silicon dioxide (No. 182), -1% axial strain in the [1-100] direction
functional: SCAN
CBM effective mass: 0.57 m0
measured: SiO2 (amorphous): electron mass 0.5 m_e (film, tunnelling effective mass, thermally grown thin oxide, Fowler-Nordheim tunnelling)

LiNbRuGe (No. 216)
functional: DFT-LDA
CBM effective mass: 0.32 m0

CsCdN3O6 (R3)
functional: r2SCAN meta-GGA
remark: doubtful
CBM effective mass: 7.80 m0

C18H12 (No. 15), external pressure of 1 GPa
functional: DFT-LDA
CBM effective mass: 1.15 m0

La2ScAlSe6 (No. 225)
functional: r2SCAN meta-GGA
CBM effective mass: 0.61 m0

cinnabar (mercuric sulfide) (No. 154), external pressure of 2 GPa
functional: r²SCAN+D3(BJ)
remark: doubtful: two programs disagree under rev-vdW-DF2
CBM effective mass: 0.53 m0
measured: HgS (β, F-43m) at ambient pressure: electron mass 0.028 m_e

Ba4AgAuO6 (No. 63)
functional: DFT (PBEsol)
CBM effective mass: 1.07 m0

Pb3MgSe4 (No. 166), +1.5% axial strain in the [1-100] direction
functional: TASK
CBM effective mass: 0.27 m0

neon (No. 225)
functional: HSE06+D3
CBM effective mass: 0.77 m0
measured: Ne (solid, Fm-3m): electron mass 0.5 m_e (from Wannier series of methyl iodide impurity, impurity absorption spectra)

ordered Sb2S0.5Se1.5Te (No. 160), -3% (0001) biaxial strain
functional: HSE06+D3
CBM effective mass: 0.26 m0

wurtzite zinc telluride (No. 186), -1% axial strain in the [11-20] direction
functional: GLLB-SC
CBM effective mass: 0.10 m0
measured: unstrained ZnTe (F-43m): electron mass 0.13 m_e

LiBi4Nb3O14 (No. 15)
functional: HSE06 hybrid DFT
CBM effective mass: 1.18 m0

C5N4 (R3c), at 1 GPa
functional: GLLB-SC
remark: doubtful
CBM effective mass: 2.33 m0

SrCa5Se6 (No. 12)
functional: r2SCAN meta-GGA
remark: doubtful
CBM effective mass: 0.40 m0

SnSi5 (No. 13)
functional: optB88-vdW
CBM effective mass: 0.27 m0

C4H20Cl6Ir2O6 (P-1)
functional: r²SCAN+D3(BJ)
remark: doubtful
CBM effective mass: 3.99 m0

C6Br6 (No. 14)
functional: N12
CBM effective mass: 0.66 m0

AgAuZnSiS4 (No. 82), +2% (001) biaxial strain
functional: GLLB-SC
CBM effective mass: 0.20 m0

In2Al3AsP4 (R3m), -1.6% biaxial strain in the (0001) plane
functional: DFT (PBEsol)
CBM effective mass: 0.34 m0

Ga2Se2Te (I41md), -1% biaxial strain in the (100) plane
functional: MS-PBEl
remark: doubtful
CBM effective mass: 0.44 m0

TiSnPtS6 (No. 156), -1.6% (0001) biaxial strain
functional: rev-vdW-DF2
remark: doubtful: the gap is so narrow that the bands may be inverted
CBM effective mass: 0.76 m0

Li4SrAs2 (No. 166)
functional: r2SCAN meta-GGA
CBM effective mass: 0.41 m0

germania (No. 12)
functional: DFT (PBEsol)
CBM effective mass: 0.54 m0

ordered Ge0.5Sn0.25Si0.25O2 (No. 47), +1% axial strain in the [001] direction
functional: r2SCAN meta-GGA
CBM effective mass: 0.28 m0

GaB4As3PSb (P1), at 6 GPa
functional: r2SCAN meta-GGA
remark: doubtful
CBM effective mass: 0.30 m0

AuGaS2 (No. 122)
functional: HSE06 hybrid DFT
CBM effective mass: 0.13 m0

C23H6F10O2S2 (No. 2)
functional: rVV10
remark: doubtful
CBM effective mass: 7.14 m0

CH4N2O (No. 18)
functional: TASK
CBM effective mass: 3.55 m0

selenium trioxide (No. 63), external pressure of 1 GPa
functional: OFR2
CBM effective mass: 0.65 m0

BeAg2GeO4 (No. 82)
functional: HSE06 hybrid DFT
CBM effective mass: 0.35 m0

calcium manganate (No. 63)
functional: r2SCAN meta-GGA
CBM effective mass: 1.46 m0

ordered Ga0.5Al0.5Sb (No. 25)
functional: DFT-LDA
CBM effective mass: 0.04 m0